Calculated properties

compound  space group  case  functional  remark  result  lab value
Pb7SSe2Te4  P1, #1  -  HSE12s  -  calculated largest energy gap near the Fermi level 0.685 eV; calculated ε(lowest unoccupied) − ε(highest occupied) 0.685 eV  -
SrMoN3  P1, #1  tantalum dopant on a molybdenum site (site 1 of 2), substituted fraction x = 1/6  DFT-HSE06  -  calculated largest energy gap near the Fermi level 1.337 eV; calculated ε(lowest unoccupied) − ε(highest occupied) 1.337 eV; cell spin magnetic moment 1 μB; maximum local spin moment 0.219 μB  -
Ba2WO5  Pnma, #62  molybdenum dopant on a tungsten site, substituted fraction x = 1/4  M05-2X  -  calculated largest energy gap near the Fermi level 7.108 eV; calculated ε(lowest unoccupied) − ε(highest occupied) 7.108 eV  undoped Ba2WO5 (Pnma): band gap = 3.9 eV (powder, UV-vis diffuse reflectance)
Sc2S3  Fddd, #70  vanadium dopant on a scandium site (site 1 of 2), substituted fraction x = 1/16  DFT-HSE06  -  calculated largest energy gap near the Fermi level 1.808 eV; calculated ε(lowest unoccupied) − ε(highest occupied) 1.808 eV; cell spin magnetic moment 2 μB; maximum local spin moment 1.846 μB  undoped Sc2S3 (Fddd): band gap = 2.78 eV
Ra2YOsO6  Fm-3m  -  DFT-HSE06  not the ground state  calculated largest energy gap near the Fermi level 1.815 eV; calculated ε(lowest unoccupied) − ε(highest occupied) 1.815 eV; maximum local spin moment 2.183 μB  -
CaSO4  I41/a  neutral Ca vacancy, 24-atom cell  DFT-r2SCAN  -  calculated largest energy gap near the Fermi level 6.713 eV; calculated ε(lowest unoccupied) − ε(highest occupied) 0.000 eV  -
AgInTe2  I-42d, #122  bismuth dopant on an indium site, substituted fraction x = 1/10  DD-r²SCANH  -  calculated largest energy gap near the Fermi level 1.335 eV; calculated ε(lowest unoccupied) − ε(highest occupied) 1.335 eV  undoped AgInTe2 (chalcopyrite, I-42d): band gap = 0.96 eV
Sr2CdO3  Imm2, #44  gallium dopant on a cadmium site, substituted fraction x = 1/5  DFT-HSE06  -  calculated largest energy gap near the Fermi level 2.302 eV; calculated ε(lowest unoccupied) − ε(highest occupied) 0.000 eV  -
Cd5ZnSe3Te3  P3m1  neutral Te vacancy (site 1 of 3), 36-atom cell  DFT-HSE06  -  calculated largest energy gap near the Fermi level 1.128 eV; calculated ε(lowest unoccupied) − ε(highest occupied) 1.128 eV  -
Ga3P2As  P3m1, #156  -  M06-SX  -  calculated largest energy gap near the Fermi level 1.897 eV; calculated ε(lowest unoccupied) − ε(highest occupied) 1.897 eV  -
RhTeBr  P3m1, #156  manganese dopant on a rhodium site, substituted fraction x = 1/9  DFT (LDA)  -  calculated largest energy gap near the Fermi level 0.330 eV; calculated ε(lowest unoccupied) − ε(highest occupied) 0.000 eV  -
K2Ag2TiSe4  C222, #21  -  PBEsol0  -  calculated largest energy gap near the Fermi level 2.832 eV; calculated ε(lowest unoccupied) − ε(highest occupied) 2.832 eV  -
RbCrCl3  P-1  neutral Cl interstitial, 30-atom cell  WC  not the ground state  calculated largest energy gap near the Fermi level 0.304 eV; calculated ε(lowest unoccupied) − ε(highest occupied) 0.050 eV  -
Y2Ni2O7  Fd-3m, #227  neutral oxygen self-interstitial, 44-atom supercell  DFT-HSE06  -  calculated largest energy gap near the Fermi level 1.586 eV; calculated ε(lowest unoccupied) − ε(highest occupied) 1.586 eV  -
brownmillerite Ca2Al2O5  -  sodium dopant on a calcium site, substituted fraction x = 1/8  DFT-r2SCAN  -  calculated largest energy gap near the Fermi level 4.271 eV; calculated ε(lowest unoccupied) − ε(highest occupied) 0.000 eV  -
CsNa2YBr6  R3, #146  -  DFT (LDA)  -  calculated largest energy gap near the Fermi level 4.015 eV; calculated ε(lowest unoccupied) − ε(highest occupied) 4.015 eV  -